Calculated properties

- vanadium tin selenide (VSnSe₄), nanosheet, uniaxial Δa/a0 = -1%, with a the shortest lattice vector: PBE (remark: doubtful) spin polarization near the Fermi level 47.30 %, maximum site-projected spin moment 0.822 Bohr magnetons
- scandium yttrium indium oxide (Sc₂YInO₆) (space group R3, No. 146), (0001) biaxial strain, ε = +0.5%: PET-OMAD-S (machine-learned potential) strain energy per atom 0.562 meV atom⁻¹, mean in-plane stress (negative in compression) 1.499 GPa
- ZrMoC2 (space group R-3m): PET-OMAD-S (machine-learned potential) volume per atom 11 Å3/atom
- wurtzite CdTe, +3% (0001) biaxial strain, out-of-plane dimension fixed: PBE (remark: without LO-TO splitting) highest-frequency Γ mode without LO–TO splitting 126 cm^-1 [observed: unstrained CdTe (F-43m): highest zone-centre phonon = 141 cm⁻¹ (Raman scattering)]
- lithium tantalum oxide (Li₃TaO₄) (space group Pmn2₁, No. 31): BLYP volume per atom 12 Å3/atom [observed: Li3TaO4 (C2/c): volume = 9.39 Å³/atom (diffraction)]
- cobalt nickel silicide (CoNiSi₄) (space group R3̄m, No. 166): PBE N(E) within ~0.2 eV of EF 0.179 states/eV per atom
- WSSe (space group P6̄m2, No. 187), (0001) biaxial strain, ε = -2%: PBE+D3(BJ) a-axis lattice constant 3.151 Å, c-axis length 12.55 Å, crystal density 9.073 g/cm3, avg. NN distance rNN 2.461 Å, shortest S–X distance (X in the first shell) 2.407 Å, distance from sulfur to the furthest atom in its first coordination sphere 2.407 Å
- terbium chromium boride (TbCrB₂) (space group Imma, No. 74): PBE volume per atom 13 Å3/atom
- MnHg₃ intermetallic (space group P4/mmm, No. 123): PET-OMat-S (machine-learned potential) volume per atom 21 Å3/atom
- orthorhombic SnS (space group Pnma, No. 62), +2.4% (100) biaxial strain, out-of-plane dimension fixed: rVV10 avg. NN distance rNN 2.684 Å, shortest Sn–X distance (X in the first shell) 2.684 Å, distance from tin to the furthest atom in its first coordination sphere 2.728 Å
- potassium lutetium sulfide (KLuS₂) (space group R3̄m, No. 166), (101̄0) biaxial strain, ε = -1.5%: PBEsol+D3(BJ) strain energy per atom 3.667 meV atom⁻¹, mean in-plane stress (negative in compression) -1.797 GPa
- SnGe₂N₄ (space group Pm, No. 6): HSE06@PBE calculated smallest direct gap 2.107 eV
- Ni₃Cu₃Sn₂ intermetallic (space group R3̄m, No. 166): PBE a-axis lattice constant 4.250 Å, c-axis length 21.10 Å, crystal density 9.117 g/cm3, avg. NN distance rNN 2.590 Å
- FePd₃ intermetallic (space group P4/mmm, No. 123), using the FeCo₃ cell parameters: vdW-DF2 N(E) within ~0.2 eV of EF 0.740 states/eV per atom, mean Fermi velocity ⟨vF⟩ 4.869 10⁵ m/s, spin polarization near the Fermi level 0.52 %, maximum site-projected spin moment 2.493 Bohr magnetons [observed: unstrained FePd3 (AuCu3 type, Pm-3m): ordered moment = 2.73 μB (for Fe, literature value, atomic order possibly incomplete)]
- Si₂CGe (space group R3m, No. 160), (0001) biaxial strain, ε = -0.5%: GFN1-xTB (tight binding) N(E) within ~0.2 eV of EF 0.132 states/eV per atom
- ruthenium cobalt iridium silicide (RuCoIrSi₆) (space group P3m1, No. 156): PBEsol N(E) within ~0.2 eV of EF 0.377 states/eV per atom
- Pt₄Pd₂GeSi₂ (space group Immm, No. 71), -1.5% uniaxial deformation along [010]: r²SCAN N(E) within ~0.2 eV of EF 0.267 states/eV per atom, strain energy per atom 1.386 meV atom⁻¹, σ_uniaxial (tensile > 0) -1.838 GPa
- Mg₂Br₃I (space group P3m1, No. 156): PBE+D3(BJ) volume per atom 28 Å3/atom
- CaZn5O6 (space group P31m): rigid-ion Morse (force field) bulk modulus 133 GPa
- zhangpeishanite (BaFCl): PET-MAD-S 1.6 (machine-learned potential) volume per atom 23 Å3/atom [observed: volume = 23.25 Å³/atom (diffraction)]
- Ga₅P₄As (space group R3m, No. 160): LDA calculated smallest direct gap 1.319 eV [observed: GaP0.8As0.2 (alloy, F-43m): smallest direct gap = 2.44 eV (polycrystal, 1e+17 carriers per cm³, 300 K, electroreflectance)]
- gallium aluminum oxide (GaAlO₃) (space group R32, No. 155), R32-ordered, unlike-pair fraction 71%: MACE-MPA-0+D3(BJ) (machine-learned potential) volume per atom 9 Å3/atom
- lanthanum manganese tin oxide (La₂MnSnO₆) (space group C2/m, No. 12): PBEsol maximum site-projected spin moment 3.967 Bohr magnetons
- vanadium platinum telluride (VPtTe₄) (space group P2/m, No. 10), -1.6% uniaxial deformation along [100]: PBE+D3(BJ) N(E) within ~0.2 eV of EF 0.605 states/eV per atom, spin polarization near the Fermi level 47.27 %, maximum site-projected spin moment 1.551 Bohr magnetons, strain energy per atom 1.016 meV atom⁻¹, σ_uniaxial (tensile > 0) -0.704 GPa
- niobium vanadium oxide (NbV₃O₈) (space group Cm, No. 8): r²SCAN volume per atom 12 Å3/atom
- zirconium oxide (ZrO₂) (space group P4₂/nmc, No. 137), -3.6% (110) biaxial strain, out-of-plane dimension fixed: rigid-ion Morse (force field) (remark: doubtful) strain energy per atom 78.14 meV atom⁻¹, mean in-plane stress (negative in compression) -34.49 GPa
- TaWCo₆ intermetallic (space group P6̄m2, No. 187): EAM (force field) (remark: without LO-TO splitting) highest-frequency Γ mode without LO–TO splitting 299 cm^-1
- PbSnPBi (space group R3m, No. 160): AM05 (remark: doubtful: it includes the strain energy of another functional's geometry) E_f 0.3 eV atom⁻¹
- GeSiCSn (space group R3m, No. 160): rev-vdW-DF2 volume per atom 18 Å3/atom
- MgCdGe2P4 (space group I-4), +1.2% biaxial strain in the (001) plane: vdW-DF average electron effective mass 0.14 mₑ
- WRuAgAl intermetallic (space group F4̄3m, No. 216), using the TaRuAgAl cell parameters: r2SCAN+rVV10 mean Fermi velocity ⟨vF⟩ 2.975 10⁵ m/s
- Hf₂ZrCN₂ (space group Imm2, No. 44), (001) biaxial strain, ε = -1%: PBEsol N(E) within ~0.2 eV of EF 0.252 states/eV per atom